Calculations on AuLi (I4_1/amd) with PET-OMat-S (machine-learned potential) yield a V/N of 16.5 A^3/atom.
Calculations on Hg6ZnS7 (I-4m2) with MACE-MPA-0 (machine-learned potential) yield a V/N of 26.0 A^3/atom.
Calculations on In2Pt3 (P6_3/mmc) (-2.25% uniaxial strain along [0001]) with LAK yield a V/N of 19.7 A^3/atom.
Calculations on CdPbS2 (P4/mmm) (at 3 GPa) with CHGNet 0.3.0 (machine-learned potential) yield a V/N of 23.1 A^3/atom.
Calculations on ordered Hf0.5Zr0.5N (P-6m2) (-0.8% uniaxial strain along [1-100]) with GGA-PBEsol yield a V/N of 11.5 A^3/atom.
With rigid-ion Morse (force field), we obtain for AlScZnO4 (R3m) (at 4 GPa) a V/N of 10.5 A^3/atom.
With GFN1-xTB (tight binding), we obtain for ordered Si0.5Ge0.5 (P-3m1) (+1.2% biaxial strain in the (0001) plane) a V/N of 23.5 A^3/atom.
With GGA-PBEsol, we obtain for epsilon-FeSi a V/N of 10.7 A^3/atom.
Calculations on tetragonal BaO2 (I4/mmm) (+2% uniaxial strain along [100]) with PET-OMat-S (machine-learned potential) yield a V/N of 17.4 A^3/atom. When unstrained BaO2 (I4/mmm) is measured, the volume is 16.33 Å³/atom (diffraction).
With PET-OMat-S (machine-learned potential), we obtain for Ge5Si (I-4m2) a V/N of 23.2 A^3/atom.
With PET-OMAD-S (machine-learned potential), we obtain for ordered InAs0.5P0.5 (P-4m2) (+2% uniaxial strain along [001]) a V/N of 26.9 A^3/atom.
Calculations on Mg4Ni3Ge (R32) with GGA-PBE yield a V/N of 15.1 A^3/atom.
With GGA-PBE, we obtain for SnCSi2O8 (Pmmm) a V/N of 8.7 A^3/atom.
With GGA-PBEsol, we obtain for orthorhombic TiBaO3 a V/N of 12.8 A^3/atom. Measurements on it find a volume of 12.85 Å³/atom (diffraction).
With MACE-MPA-0 (machine-learned potential), we obtain for spinel In2MgO4 a V/N of 13.2 A^3/atom.
Calculations on TiSrO3 (P4mm) with rigid-ion Morse (force field) (remark: doubtful) yield a V/N of 12.1 A^3/atom. As measured, TiSrO3 (Pm-3m) has a volume of 11.91 Å³/atom (diffraction).